Simulation summary

At the r2SCAN+D3(BJ)+SOC level, gold fluoride (AuF3) (No. 182) shows a volume of 14.3 Å³ per atom.
At the DFT-PBEsol level, the Ta-Ag-Ga compound TaAg2Ga3 (No. 99) shows a volume of 16.7 Å³ per atom.
At the PET-OMat-S (machine-learned potential) level, Ge3SeTe2 (No. 156) (+2.4% biaxial strain in the (0001) plane) shows a volume of 27.3 Å³ per atom.
According to AM05, KNbO3 (R-3) has a volume of 15.2 Å³ per atom. Measurements on KNbO3 (P4mm) find a volume of 12.98 Å³/atom (diffraction).
According to PET-OMat-S (machine-learned potential), CdZn4Te5 (P3m1) (+2% biaxial strain in the (0001) plane) has a volume of 31.8 Å³ per atom.
According to DFT-PBEsol, ordered KMgSb0.5P0.5 (No. 11) (2 + 2 superlattice) has a volume of 28.0 Å³ per atom.
According to SevenNet-l3i5 (machine-learned potential), the Ti-Al compound TiAl5 (No. 8) has a volume of 16.2 Å³ per atom.
At the DFT-HSE06 level, hafnium zirconium gallium nitride (Hf5ZrGa3N3) (No. 8) shows a volume of 15.6 Å³ per atom.